Calculated properties

WAlO4 (tungsten aluminum oxide) [C2/m, no. 12] was studied in r²SCAN-L (remark: doubtful), where its hole effective mass (harmonic mean over directions) equals 5.826 m0.
In the lab, SnAu (P63/mmc) shows a volume of 22.35 Å³/atom (diffraction). Within DFT-r2SCAN, the Sn-Au compound SnAu [R-3m, no. 166] is found to have a mean atomic volume of 22.8 Å³ per atom.
Within DFT-HSE06, TaRh2B4 [Immm] is found to have a mean atomic volume of 9.4 Å³ per atom.
antiperovskite Sr3GeO [Pnma, no. 62] was studied in DFT-r2SCAN, where its calculated bandgap energy equals 0.64 eV.
Ba2AsH [P4/nmm, no. 129] was studied in DFT-PBEsol, where its formation energy equals -0.91 eV/atom.
Within DFT-r2SCAN, the Co-Ni compound Co4Ni [Immm, no. 71] (-0.8% biaxial strain parallel to (100)) is found to have a maximum distance from Co to its first-shell neighbors of 2.487 Å.
Within DFT (LDA), CF2OS [P21/c] (-2.25% biaxial strain in the (010) plane, other dimensions held) is found to have a calculated Eg^dir of 3.298 eV.
Within DFT-r2SCAN, Cd3Zn5S6Te2 [P3m1] (-1.6% biaxial strain in the (0001) plane) is found to have a mean atomic volume of 23.4 Å³ per atom.
Within DFT-HSE06, Ba2Sr2Se3Te [Pmmm, no. 47] (-2% biaxial strain parallel to (001)) is found to have a calculated bandgap energy of 2.50 eV.
Within DFT-PBEsol, InGa3PSb3 [Amm2, no. 38] is found to have a G_Hill of 29.70 GPa, an isotropic Young's modulus in the Voigt–Reuss–Hill (VRH) scheme of 75.34 GPa, a ν_VRH of 0.268, a Vickers hardness HV from an empirical formula of 4.485 GPa, a longitudinal wave velocity of the polycrystalline aggregate of 4.168 km/s and a polycrystalline shear wave velocity of 2.346 km/s.
LaH2Br [R-3m] was studied in HSE06+D3(BJ), where its calculated bandgap energy equals 3.18 eV.
Experimentally, SiF4 (I-43m) has a volume of 15.83 Å³/atom (diffraction). SiF4 [I-43m, no. 217] was studied in vdW-DF2, where its mean atomic volume equals 15.3 Å³ per atom.
Within DFT-PBEsol, the Cr-Pt compound CrPt2 [Immm, no. 71] (constrained to the NbPt2 lattice) is found to have a net magnetization of 0.65 μ_B/atom.
Within HLE16, C5H5ClISb [P21/m] is found to have a calculated bandgap energy of 1.63 eV.
Within DFT (LDA), Mn2Zn2N (manganese zinc nitride) [P4/mmm, no. 123] is found to have a DOS within ~0.2 eV of EF of 0.660 states/eV per atom, an electron spin polarization in an energy window around EF of -36.34 % and a largest atomic spin magnetic moment of 3.192 μB.
Within DFT-HSE06, InWN3 [Pmc21] is found to have a strong optical absorption onset E_onset at 10 μm⁻¹ of 2.538 eV, a R(589 nm) of 34.81 %, a refractive index at 589 nm of 3.872, an imaginary refractive index (589 nm) of 0.151, a refractive index at 193 nm of 2.215 and an imaginary refractive index (193 nm) of 1.701.
Within r²SCAN+rVV10, ZrNbGaC (zirconium niobium gallium carbide) [P-6m2, no. 187] (P-6m2 ordered phase, 0% dissimilar pairs) is found to have a mean atomic volume of 15.6 Å³ per atom.
α-Ga4GeO8 (under uniaxial strain of +3% in the [010] direction, other dimensions fixed) was studied in N12, where its calculated Eg^dir equals 2.204 eV.
Cr4Mo3 [C2/m] (+2.25% biaxial strain in the (001) plane) was studied in AM05, where its R(589 nm) equals 65.92 %, its refractive index at 589 nm equals 3.871, its imaginary refractive index (589 nm) equals 4.660, its refractive index at 193 nm equals 0.722 and its imaginary refractive index (193 nm) equals 2.751.
Within DFT-PBEsol, the Ta-V-Fe-Ir compound Ta2V4FeIr [Pm, no. 6] (+1% strain applied along the [010] axis) is found to have a DOS within ~0.2 eV of EF of 0.707 states/eV per atom, a strain energy of 1.771 meV per atom and a tension-positive uniaxial stress of 3.918 GPa.
CsTaAs2O8 [C2/m] (+0.5% biaxial strain in the (010) plane) was studied in DFT-HSE06, where its electron effective mass equals 1.06 m0.
Within HSE06+D3(BJ), Sc2Si4O11 [P-1, no. 2] (external pressure of 6 GPa) is found to have a calculated Eg^dir of 5.944 eV.
Experimentally, unstrained ZnGeP2 (I-42d) has a = 5.465 Å and a density of 4.12 g/cm³ (single crystal). Within DFT-HSE06, chalcopyrite ZnGeP2 [I-42d] (-1% biaxial strain in the (110) plane) is found to have a unit cell dimension a of 5.458 Å, a c of 10.63 Å, a crystallographic density Dx of 4.194 g/cm³, a mean distance to the closest neighbouring atom of 2.327 Å, a shortest Ge–X distance (X in the first shell) of 2.315 Å and a maximum distance from Ge to its first-shell neighbors of 2.324 Å.
Within PET-OMat-S (machine-learned potential), CrWP8 [C2] (remark: without LO-TO splitting) is found to have a maximum zone-center phonon frequency (no LO-TO splitting) of 510 cm-1.